[r²SCAN+U] TaGaMnO6 in P42nm, No. 102, at 600 K: lattice thermal conductivity (a) = 4.8 W/(m K), lattice thermal conductivity (b) = 4.8 W/(m K), lattice thermal conductivity (c) = 5.0 W/(m K)
[r2SCAN] Mg2BiNa3O6 in C2/m, No. 12, at 300 K: lattice thermal conductivity = 6.1 W/(m K), isotopically pure lattice thermal conductivity = 6.1 W/(m K), lattice thermal conductivity in 100 nm grains = 4.2 W/(m K), lattice thermal diffusivity = 2.1 mm²/s, isochoric heat capacity = 2.91 MJ/(m³ K), heat capacity weighted anharmonic linewidth percent of frequency = 1.5
[r²SCAN+rVV10] AlGaBaTe4 in P4/nbm, No. 125, at 300 K: lattice thermal conductivity = 1.8 W/(m K), isotopically pure lattice thermal conductivity = 1.9 W/(m K), lattice thermal conductivity in 100 nm grains = 1.2 W/(m K), lattice thermal diffusivity = 1.6 mm²/s, isochoric heat capacity = 1.14 MJ/(m³ K), heat capacity weighted anharmonic linewidth percent of frequency = 1.2
[r²SCAN+rVV10] MoWTe3Se in P-6m2, No. 187, at 300 K: lattice thermal conductivity (a) = 31 W/(m K), lattice thermal conductivity (b) = 31 W/(m K), lattice thermal conductivity (c) = 1.4 W/(m K)
[r2SCAN] Ag2MgTiS4 in I-4, at 300 K: lattice thermal conductivity (a) = 0.66 W/(m K), lattice thermal conductivity (b) = 0.66 W/(m K), lattice thermal conductivity (c) = 0.62 W/(m K)
[r2SCAN] Ba3Sc2TeO9 in P63mc, at 600 K: lattice thermal conductivity (a) = 1.5 W/(m K), lattice thermal conductivity (b) = 1.5 W/(m K), lattice thermal conductivity (c) = 1.2 W/(m K)
[r2SCAN] BaCoOS in Cmcm, at 600 K: lattice thermal conductivity = 1.8 W/(m K), isotopically pure lattice thermal conductivity = 1.8 W/(m K), lattice thermal conductivity in 100 nm grains = 1.4 W/(m K), lattice thermal diffusivity = 0.84 mm²/s, isochoric heat capacity = 2.10 MJ/(m³ K), heat capacity weighted anharmonic linewidth percent of frequency = 6.6
[r2SCAN] MgGeF6 in R-3, No. 148, at 300 K: lattice thermal conductivity = 8.0 W/(m K), isotopically pure lattice thermal conductivity = 8.0 W/(m K), lattice thermal conductivity in 100 nm grains = 6.0 W/(m K), lattice thermal diffusivity = 2.9 mm²/s, isochoric heat capacity = 2.74 MJ/(m³ K), heat capacity weighted anharmonic linewidth percent of frequency = 2.1
[r²SCAN+U] Ta2NiTe2O10 in P-1, No. 2, at 600 K: lattice thermal conductivity (a) = 2.4 W/(m K), lattice thermal conductivity (b) = 2.4 W/(m K), lattice thermal conductivity (c) = 2.8 W/(m K)
[r2SCAN] rhombohedral DyOF, at 600 K: lattice thermal conductivity = 3.5 W/(m K), isotopically pure lattice thermal conductivity = 3.5 W/(m K), lattice thermal conductivity in 100 nm grains = 2.8 W/(m K), lattice thermal diffusivity = 1.1 mm²/s, isochoric heat capacity = 3.03 MJ/(m³ K), heat capacity weighted anharmonic linewidth percent of frequency = 6.0
[r2SCAN] GaCuS2 in Pmn21, No. 31, at 300 K: lattice thermal conductivity (a) = 5.9 W/(m K), lattice thermal conductivity (b) = 5.5 W/(m K), lattice thermal conductivity (c) = 5.0 W/(m K) [observed: GaCuS2 (I-42d): thermal conductivity 9.3 W/(m K) (295 K)]
[r²SCAN+rVV10] ZrGeSeS3 in Cmc21, at 300 K: lattice thermal conductivity (a) = 22 W/(m K), lattice thermal conductivity (b) = 1.6 W/(m K), lattice thermal conductivity (c) = 5.6 W/(m K)
[r²SCAN+rVV10] Sr2GaSiP in P21/m, at 300 K: lattice thermal conductivity (a) = 2.1 W/(m K), lattice thermal conductivity (b) = 5.2 W/(m K), lattice thermal conductivity (c) = 1.9 W/(m K)
[r2SCAN] Al2Sr2SiO7 in P21, No. 4, at 600 K: lattice thermal conductivity (a) = 1.7 W/(m K), lattice thermal conductivity (b) = 2.7 W/(m K), lattice thermal conductivity (c) = 2.5 W/(m K)
[r2SCAN] Al2SiS in I-42d, No. 122, at 600 K: lattice thermal conductivity = 11 W/(m K), isotopically pure lattice thermal conductivity = 11 W/(m K), lattice thermal conductivity in 100 nm grains = 6.8 W/(m K), lattice thermal diffusivity = 5.8 mm²/s, isochoric heat capacity = 1.83 MJ/(m³ K), heat capacity weighted anharmonic linewidth percent of frequency = 2.2
[r²SCAN+rVV10] MgAgLaTe3 in P21/m, No. 11, at 300 K: lattice thermal conductivity (a) = 0.75 W/(m K), lattice thermal conductivity (b) = 1.3 W/(m K), lattice thermal conductivity (c) = 0.74 W/(m K)
[r2SCAN] Cu(IO3)2 in P21, at 300 K: lattice thermal conductivity (a) = 1.8 W/(m K), lattice thermal conductivity (b) = 1.2 W/(m K), lattice thermal conductivity (c) = 1.7 W/(m K)
[r²SCAN+U] CrAl3Zn2O8 in R-3m, No. 166, at 600 K: lattice thermal conductivity (a) = 13 W/(m K), lattice thermal conductivity (b) = 13 W/(m K), lattice thermal conductivity (c) = 14 W/(m K)
[r2SCAN] Tm2CuS2O14Te2 in P-1, No. 2, at 600 K: lattice thermal conductivity = 1.3 W/(m K), isotopically pure lattice thermal conductivity = 1.3 W/(m K), lattice thermal conductivity in 100 nm grains = 1.2 W/(m K), lattice thermal diffusivity = 0.44 mm²/s, isochoric heat capacity = 2.83 MJ/(m³ K), heat capacity weighted anharmonic linewidth percent of frequency = 6.0
[r2SCAN] TiCrAgS4 in I212121, No. 24, at 300 K: lattice thermal conductivity (a) = 2.5 W/(m K), lattice thermal conductivity (b) = 2.4 W/(m K), lattice thermal conductivity (c) = 2.0 W/(m K)
[r2SCAN] Y2ScInS6 in R3, at 300 K: lattice thermal conductivity = 2.4 W/(m K), isotopically pure lattice thermal conductivity = 2.4 W/(m K), lattice thermal conductivity in 100 nm grains = 1.6 W/(m K), lattice thermal diffusivity = 1.5 mm²/s, isochoric heat capacity = 1.62 MJ/(m³ K), heat capacity weighted anharmonic linewidth percent of frequency = 2.7
[r2SCAN] NbAs in I41md, No. 109, at 600 K (remark: metallic, and in good metals electrons carry most of the heat; the lattice part leaves out scattering by electrons, so may be too high): lattice thermal conductivity = 22 W/(m K), isotopically pure lattice thermal conductivity = 22 W/(m K), lattice thermal conductivity in 100 nm grains = 15 W/(m K), lattice thermal diffusivity = 9.7 mm²/s, isochoric heat capacity = 2.31 MJ/(m³ K), heat capacity weighted anharmonic linewidth percent of frequency = 0.44
[r2SCAN] Al2SrSi2O8 in P-3c1, No. 165, at 300 K: lattice thermal conductivity = 6.5 W/(m K), isotopically pure lattice thermal conductivity = 6.5 W/(m K), lattice thermal conductivity in 100 nm grains = 5.0 W/(m K), lattice thermal diffusivity = 3.3 mm²/s, isochoric heat capacity = 1.96 MJ/(m³ K), heat capacity weighted anharmonic linewidth percent of frequency = 1.2
[r2SCAN] Y4CaSi3O13 in P63, No. 173, at 300 K: lattice thermal conductivity (a) = 1.4 W/(m K), lattice thermal conductivity (b) = 1.4 W/(m K), lattice thermal conductivity (c) = 1.6 W/(m K)